At the DFT (PBE) level, TlVC₂ (R3m) (remark: without LO-TO splitting) shows a maximum zone-center phonon frequency (no LO-TO splitting) of 768 cm^-1.

At the WC level, a sheet of TaS2 (remark: without LO-TO splitting) shows a maximum zone-center phonon frequency (no LO-TO splitting) of 370 cm^-1.

At the PBEsol+D3(BJ) level, LiICl2 (R-3m) (remark: without LO-TO splitting) shows a maximum zone-center phonon frequency (no LO-TO splitting) of 431 cm^-1.

According to PET-OMAD-S (machine-learned potential), hafnium nitride (P6₃/mmc) (at 5 GPa) (remark: without LO-TO splitting) has a maximum zone-center phonon frequency (no LO-TO splitting) of 654 cm^-1.

According to PET-OMat-S (machine-learned potential), Fe₃NiO₄ (Pmmm) (remark: without LO-TO splitting) has a maximum zone-center phonon frequency (no LO-TO splitting) of 491 cm^-1.

According to DFT (PBE), ordered Hg₀.₅Zn₀.₅Te (P4̄m2) (remark: without LO-TO splitting) has a maximum zone-center phonon frequency (no LO-TO splitting) of 161 cm^-1.

At the PET-OMat-S (machine-learned potential) level, La₃AlGe (Pm3̄m) (remark: without LO-TO splitting) shows a maximum zone-center phonon frequency (no LO-TO splitting) of 201 cm^-1.

At the PET-MAD-S 1.6+D3(BJ) (machine-learned potential) level, CsCl-type RbI (Pm-3m) (-2% biaxial strain in the (001) plane) (remark: without LO-TO splitting) shows a maximum zone-center phonon frequency (no LO-TO splitting) of 76 cm^-1. In the lab, RbI (Fm-3m) shows a highest zone-centre phonon of 76 cm⁻¹ (film, far-infrared transmission).